1. RhV (110) [P4/mmm, No. 123], 9.5 Å thin film: DFT-HSE06 calculated band-gap energy 0.00 eV
2. copper selenophosphate [Pmn21, No. 31], Si_P, 1/4 substitution: DFT-HSE06 (remark: doubtful: the result may owe much to the strain of another method's geometry) calculated largest eigenvalue gap in the neighborhood of the Fermi level 1.022 eV, calculated energy gap between occupied and unoccupied states 0.000 eV; vs measured: undoped Cu3PSe4 (Pmn21): band gap = 1.35 eV (optical band gap)
3. ZrCuGa [P-6m2], neutral Cu interstitial, 36-atom cell: DFT-PBEsol average DOS within approximately ±0.4 eV of the Fermi level 0.472 states/eV per atom
4. Ti6RhNi5 [C2/m], (100) surface, 19.1 Å film: BEEF-vdW (remark: doubtful: it includes the strain energy of another functional's geometry) specific surface energy 1.87 J/m²
5. Zn3Sr2O5, slab cut parallel to the (010) plane, ~8 Å thick, indexed on the ordered crystal's axes, outermost Zn replaced by Mg: vdW-DF3-opt1 EA 2.71 eV
6. Si [Ia-3]: optPBE-vdW calculated energy gap between occupied and unoccupied states 0.000 eV
7. Pt3Zn2Si [R-3m, No. 166]: PET-OMAD-S (machine-learned potential) cell volume per atom 15.2 Å^3/atom
8. RhFe4Cr [F-43m, No. 216]: DFT-r2SCAN average DOS within approximately ±0.4 eV of the Fermi level 0.935 states/eV per atom, spin polarization around the Fermi energy 40.77 %, highest spin magnetic moment among all atomic sites 3.208 μ_B
9. LaTa2Fe3 [P4/mmm]: DFT-PBEsol ΔEf -0.04 eV/atom
10. AlCuPt2 [Pmmm, No. 47]: DFT-r2SCAN bulk elastic modulus 216 GPa
11. C54 Al2Ru: DFT-HSE06 calculated largest eigenvalue gap in the neighborhood of the Fermi level 0.612 eV, calculated energy gap between occupied and unoccupied states 0.612 eV; vs measured: band gap = 0.3 eV (polycrystal, 95% dense, Arrhenius fit of resistivity above 500 K)
12. NbIr5Ga4 [P4/mmm]: DFT-HSE06 calculated band-gap energy 0.00 eV
13. CoZrSi (001) [Pnma, No. 62], 7.0 Å thin film: r2SCAN+SOC calculated band-gap energy 0.00 eV
14. In8NAs7 [R3, No. 146]: DFT-r2SCAN ΔEf -0.18 eV/atom
15. Nb2ZrCaO8 [I-4m2, No. 119]: DFT-r2SCAN elastic stiffness coefficient c33 307.7 GPa, elastic stiffness coefficient c44 23.10 GPa, Hill-averaged Poisson ratio 0.367, isotropic aggregate VP 6.719 km s⁻¹, transverse acoustic velocity vT in polycrystalline form 3.075 km s⁻¹, Debye temperature ΘD from the average sound velocity 429.4 K
16. Sr2FeMoO6 [I4/m], (100) surface, 5.5 Å film: DFT-HSE06 highest spin magnetic moment among all atomic sites 3.298 μ_B
17. MnFe4Co6Ge [Imm2]: DFT-r2SCAN mean Fe–neighbor distance (8 nearest neighbors) 2.462 Å
18. Al3PdSr (100) [I4mm, No. 107], 6.5 Å thin film: optB88-vdW (remark: doubtful) average DOS within approximately ±0.2 eV of the Fermi level 0.503 states/eV per atom
19. Pt7Hf (100) [I4/mmm, No. 139], 3.9 Å thin film: DFT-r2SCAN electron work function 5.32 eV
20. MoW4Ta2 (010) [Cm, No. 8], 4.5 Å thin film: vdW-DF-C09 (remark: doubtful: it includes the strain energy of another functional's geometry) specific surface energy 3.60 J/m²
21. RhNiF6 [R-3, No. 148]: DFT-HSE06 highest spin magnetic moment among all atomic sites 1.789 μ_B
22. V2Nb2C3 (001) [C2/m, No. 12], 10.0 Å thin film: DFT-HSE06 electron work function 3.59 eV
23. InAuCo (11-20) [P3m1, No. 156], 4.4 Å thin film: MACE-MPA-0 (machine-learned potential) specific surface energy 0.55 J/m²
24. elemental iron [Fm-3m, No. 225], Ir_Fe, 1/27 substitution: DFT-PBEsol (remark: doubtful: the cells may be in different spin or electronic states, so their differences needn't come from the stated change) total magnetization of the cell 5.239 μ_B
25. Ga2CoIr2FeHf2 [P-4m2, No. 115], neutral Ga_Fe, 32-site supercell: N12 (remark: doubtful) average DOS within approximately ±0.4 eV of the Fermi level 0.426 states/eV per atom, spin polarization around the Fermi energy -2.34 %, total magnetization of the cell 3.366 μ_B, highest spin magnetic moment among all atomic sites 0.993 μ_B
26. SbAs3Ag4Se8 [R-3m, No. 166]: DFT-HSE06 (remark: doubtful: it includes the strain energy of another functional's geometry) mixing enthalpy with respect to R-3m SbAgSe2 and R-3m AsAgSe2 10.26 meV/atom
27. W2TaZrC4 [P21/m, No. 11]: DFT-HSE06 (remark: doubtful: it includes the strain energy of another functional's geometry) ΔEf -0.36 eV/atom
28. CoMgB (100) [P4/nmm, No. 129], 10.5 Å thin film: DFT-r2SCAN average DOS within approximately ±0.2 eV of the Fermi level 0.234 states/eV per atom
29. stannite CdCu2SiTe4, Mo_Cu, 1/8 substitution: DFT-r2SCAN a-axis lattice constant 6.176 Å, lattice parameter c 11.92 Å, average distance from the dopant site to its 4 nearest neighbors 2.622 Å, atomic volume change ΔΩ/Ω0 1.470 %
30. IrRh2Zn [I4/mmm], (100) surface, 5.7 Å film: DFT-PBEsol average DOS within approximately ±0.2 eV of the Fermi level 1.459 states/eV per atom
31. InScYN3 [P4/nmm, No. 129]: PET-MAD-S 1.6 (machine-learned potential) cell volume per atom 13.0 Å^3/atom
32. Ga8PAs7 [P2, No. 3], In_Ga (site 3 of 4), 1/16 substitution: DFT-HSE06 (remark: doubtful: it includes the strain energy of another functional's geometry) substitution energy 0.35 eV